First-principles data

Hg$_5$STe$_4$ (space group I4/mmm) was studied in AM05, where its formation energy from the elements equals -0.2 eV atom⁻¹.
Within SevenNet-l3i5 (machine-learned potential), RuCoNiSi$_6$ (space group P3m1) (-2% uniaxial strain along [1-100]) is found to have an average volume per atom of 14 Å³ per atom.
PbFCl-type ZrOS (+1.5% biaxial strain in the (001) plane, other dimensions held) was studied in PET-OMat-S (machine-learned potential), where its total energy per atom referenced to zero strain equals 7.224 meV per atom and its average in-plane stress (tensile positive) equals 5.421 GPa.
Within MACE-MPA-0+D3(BJ) (machine-learned potential), Na$_2$Li$_2$Se$_3$O (space group P3m1) is found to have a formation energy from the elements of -0.9 eV atom⁻¹.
α-NaAlO$_2$ (space group R$\bar{3}$m) (-2.4% biaxial strain in the (0001) plane) was studied in DFT-PBE, where its total energy per atom referenced to zero strain equals 14.96 meV per atom and its average in-plane stress (tensile positive) equals -10.35 GPa.
HfMoN$_2$ (space group P$\bar{6}$m2) was studied in PET-OMAD-S (machine-learned potential), where its average volume per atom equals 11 Å³ per atom.
Within DFT-PBEsol, cubic ZrO2 (space group Fm-3m) (at 4 GPa) is found to have a unit-cell parameter a of 5.028 angstrom, a ρ of 6.439 g/cm³, a mean distance to the closest neighbouring atom of 2.177 angstrom, a minimum first-shell coordination distance d$_{min}$ of Zr of 2.177 angstrom, a distance from zirconium to the furthest atom in its first coordination sphere of 2.177 angstrom and a relative change in volume ΔV/V$_0$ of -1.506 %. Measurements on ZrO2 (cubic, Fm-3m) at ambient pressure find a density of 5.9 g/cm³ (stabilised with CaO). Measurements on ZrO2 (fluorite, Fm-3m) at ambient pressure find a = 5.07 Å.
Within MS2, a 2D sheet of Mn$_2$VSbSe$_5$ (remark: doubtful) is found to have a work function of 5.5 eV.
InScNAs (space group P3m1) was studied in PBE0, where its calculated direct band gap equals 1.337 eV.
AgInAsCl (space group P3m1) was studied in DFT-PBEsol (remark: without LO-TO splitting), where its top zone-centre optical mode equals 234 1/cm.
anti-Ruddlesden-Popper Ca$_4$Sb$_2$O (-2% biaxial strain in the (001) plane) was studied in DFT-PBEsol, where its unit-cell parameter a equals 4.556 angstrom, its unit-cell parameter c equals 16.34 angstrom, its ρ equals 4.112 g/cm³, its mean distance to the closest neighbouring atom equals 2.658 angstrom, its minimum first-shell coordination distance d$_{min}$ of Sb equals 3.167 angstrom and its distance from antimony to the furthest atom in its first coordination sphere equals 3.251 angstrom. Experimentally, unstrained Ca4Sb2O (I4/mmm) has a = 4.677 Å.
AlPO4 (space group I-4) was studied in PET-OMat-S (machine-learned potential), where its average volume per atom equals 16 Å³ per atom. When AlPO4 (P3121) is measured, the volume is 12.86 Å³/atom (diffraction).